Calculated properties

Formula; Symmetry; Case; measured; Functional; Remark; Result
ZrTiSi4; P21/m; tantalum-on-zirconium substitution, substitution level 1/4; -; PBEsol; -; DOS within ~0.4 eV of E_F 0.319 states/eV per atom
B4N3P; R-3m; sheet, 1 layer; -; r2SCAN; doubtful; CBM depth below vacuum 2.4 eV
PZT 50/50; Pmm2; bismuth-on-lead substitution, 25% Bi substitution; -; HSE06; -; "theoretical width of the largest electronic gap close to E_F 2.660 eV; theoretical ε(lowest unoccupied) − ε(highest occupied) 0.403 eV; total spin magnetic moment of the cell 0.998 μ_B; highest spin magnetic moment among all atomic sites 0.472 μ_B"
BiAsSeTe2; R3m; two-dimensional crystal, layer count 2; -; HSE06@PBE; -; theoretical bandgap 0.6 eV
NaLiAg8Cl10; P-1; -; -; GFN1-xTB (tight binding); doubtful: it relaxed to a cell whose proportions differ from the given one's by over 8%; "polycrystalline P-wave velocity 3.397 km s⁻¹; polycrystalline transverse sound velocity 1.352 km s⁻¹; θ_D^el 168.7 K"
Na2ZnGeO4 (010); C2/m; film 7.6 angstroms in thickness; -; PBE; -; CBM depth below vacuum 3.0 eV
monoclinic InGaO3; -; -; band gap 3.3 eV (β-Ga2O3 type, approximate); rev-vdW-DF2; -; theoretical bandgap 1.6 eV
SnGeTi2O8; Pmmm; -; -; HSE06+D3(BJ); doubtful: it includes the strain energy of another functional's geometry; alloy formation enthalpy from the Pmmm parent compounds GeTiO4 and SnTiO4 16.16 meV/atom
SiGe7; P-43m; -; -; PET-OMat-S (machine-learned potential); -; volume 23 Å^3/atom
2H delafossite copper gallium oxide (11-20); -; film 7.4 angstroms in thickness; -; MACE-MPA-0 (machine-learned potential); -; surface energy per unit area 0.9 J m-2
Cu2Al3; P-3m1; neutral hydrogen interstitial, periodic cell with 30 atoms; -; PBE; -; largest displacement of a host atom 0.084 Å
Cu6Hg3As4S12; R3; -; -; BLYP; doubtful: it includes the strain energy of another functional's geometry; enthalpy of formation -0.2 eV/atom
TaWMo2Se8; P3m1; neutral missing selenium atom (site 8 of 8), periodic cell with 36 atoms; -; PBE+D3(BJ); -; DOS within ~0.4 eV of E_F 0.258 states/eV per atom
YScN2; C2/m; (010) surface, 8.3 Å film; -; LDA; doubtful: it includes the strain energy of another functional's geometry; surface energy per unit area 2.8 J m-2
Cs4NF (010); C2/m; film 4.5 angstroms in thickness; -; PBE; -; "average nearest-neighbor distance 2.731 Å; film thickness measured between the outermost atomic centers 2.902 Å; separation of the closest pair of atoms 2.710 Å"
t-zirconia (100); -; film 5.4 angstroms in thickness; ZrO2 (tetragonal, P42/nmc): smallest direct gap 5.87 eV (film, nanostructure, 5 nm layers in Al2O3 nanolaminate, Al2O3 absorption subtracted, optical transmission and reflection); PBE0@PBE; -; theoretical E_g (direct) 5.281 eV
Y2InCu; P4/mmm; -; -; LDA; -; volume 22 Å^3/atom
CoFe (100); Cmmm; film 8.3 angstroms in thickness; -; SevenNet-0 (machine-learned potential); -; surface energy per unit area 2.7 J m-2
Mg3Au; -; (0001)-cut slab, ~13 Å thick, outermost Mg replaced by In; -; PBE; -; "average nearest-neighbor distance 2.798 Å; height difference Δz between the highest and lowest atoms 11.87 Å; minimum distance d_min from a substitution site to any atom in the rest of the slab 3.097 Å"
Fe2PtNi (110); Pmmm; film 8.5 angstroms in thickness; -; PBEsol; -; total magnetic moment per atom 1.7 μB/atom
1T-titanium diselenide; -; two-dimensional crystal, 1 ML; -; PBEsol; -; DOS within ~0.2 eV of E_F 0.315 states/eV per atom
MoWSi4 (100); Cmmm; film 6.8 angstroms in thickness; -; LDA; -; DOS within ~0.2 eV of E_F 0.645 states/eV per atom
Sr2GaTaO6; I4/m; Cl substituting for O (6-fold site), 1 in 24; -; r2SCAN; -; "theoretical width of the largest electronic gap close to E_F 4.391 eV; theoretical ε(lowest unoccupied) − ε(highest occupied) 0.000 eV"
InBNP (11-20); R3m; film 5.1 angstroms in thickness; -; HSE06; -; theoretical E_g (direct) 0.876 eV
anatase HfO2; I41/amd; (001) surface, 7.8 Å film; bulk HfO2 (monoclinic, P21/c): smallest direct gap 5.61 eV (powder, 300 K, diffuse reflectance); PBEsol; -; theoretical E_g (direct) 3.939 eV
PrCoMnSi2; I-4m2; -; -; PBEsol; -; enthalpy of formation -0.6 eV/atom
Ti3GaAl2; P2/m; -; -; PBE; -; DOS within ~0.2 eV of E_F 0.863 states/eV per atom
Tl6Sb5Bi; P-4m2; titanium-on-thallium substitution (site 2 of 3), substitution level 1/12; -; PBE; -; DOS within ~0.4 eV of E_F 0.309 states/eV per atom
InGaS2; R3m; two-dimensional crystal, layer count 2; -; SCAN; -; hole effective mass (harmonic mean over directions) 3.879 m_e
ScAu3; P63/mmc; neutral Au interstitial, 24-atom cell, Sc-rich; -; RPBE; doubtful: it includes the strain energy of another functional's geometry; formation energy 4.1 eV
NbSiC2; -; (11-20) film, about 8 Å thick; -; PBEsol; -; electronic density of states at the Fermi level N(E_F) 0.260 states/eV per atom
InGa5As3Sb3; Cm; -; -; WC; -; theoretical bandgap 0.0 eV